{"compound": "cubic titanium nickel silicide (TiNiSi)", "space_group": "F-43m", "system": "uniaxial strain ε = +2.4% along [001]", "method": "GW (G₀W₀@PBE)", "computed smallest direct gap [eV]": 2.037}
{"compound": "LiCuO2", "space_group": "C2/m", "method": "hybrid DFT (HSE06)", "computed smallest direct gap [eV]": 2.754}
{"compound": "NaCl-type strontium monotelluride", "method": "HSE03", "computed smallest direct gap [eV]": 3.023, "measured": "smallest direct gap = 3.6 eV (optical spectroscopy)"}
{"compound": "tetragonal gallium aluminum nitride (GaAlN2)", "space_group": "P4/mmm", "system": "uniaxial strain ε = -1.5% along [110]", "method": "PW91", "computed smallest direct gap [eV]": 2.294}
{"compound": "rock-salt barium monotelluride", "space_group": "Fm-3m", "method": "HSE06@PBE", "computed smallest direct gap [eV]": 2.582}
{"compound": "ZnTe", "space_group": "F-43m", "method": "DFT (PBEsol)", "computed smallest direct gap [eV]": 1.233, "measured": "band gap = 2.26 eV (cubic, 300 K)"}
{"compound": "LiBaF3", "space_group": "Pm-3m", "system": "at 4 GPa", "method": "PBE0@PBE", "computed smallest direct gap [eV]": 9.745, "measured": "LiBaF3 (Pm-3m) at ambient pressure: band gap = 9.8 eV"}
{"compound": "hexagonal boron nitride", "space_group": "P-6m2", "method": "hybrid DFT (HSE06)", "computed smallest direct gap [eV]": 5.842, "measured": "BN (hexagonal (layered), P63/mmc): smallest direct gap = 6.42 eV (film, 300 K, photocurrent excitation spectroscopy)"}
{"compound": "orthorhombic CaCl2", "space_group": "Pnnm", "method": "DFT (PBE)", "computed smallest direct gap [eV]": 5.400, "measured": "band gap = 10.5 eV (single crystal, XPS and quantum yield)"}
{"compound": "zircon-type yttrium orthoarsenate", "space_group": "I41/amd", "method": "DFT (PBEsol)", "computed smallest direct gap [eV]": 3.793}
{"compound": "rhombohedral beryllium zinc selenide (BeZnSe2)", "space_group": "R3m", "system": "+0.5% (0001) biaxial strain", "method": "HSE06@PBE", "computed smallest direct gap [eV]": 3.388}
{"compound": "Cd2SSe", "space_group": "P-4m2", "method": "DFT (PBEsol)", "computed smallest direct gap [eV]": 0.684}
{"compound": "vacancy-ordered double perovskite caesium hafnium iodide", "method": "DFT (r2SCAN)", "computed smallest direct gap [eV]": 2.531}
{"compound": "wurtzite aluminium arsenide", "method": "hybrid DFT (HSE06)", "computed smallest direct gap [eV]": 2.539, "measured": "AlAs (zincblende, F-43m): smallest direct gap = 2.95 eV (300 K)"}
{"compound": "tetragonal In4P3As", "space_group": "I-42m", "system": "fixed In4P3Sb cell", "method": "revTPSS", "computed smallest direct gap [eV]": 0.253}
{"compound": "rock-salt barium monoselenide", "space_group": "Fm-3m", "method": "GW (G₀W₀@PBE)", "computed smallest direct gap [eV]": 3.324, "measured": "smallest direct gap = 3.66 eV (NaCl type, single crystal, 2 K, direct gap at X point)"}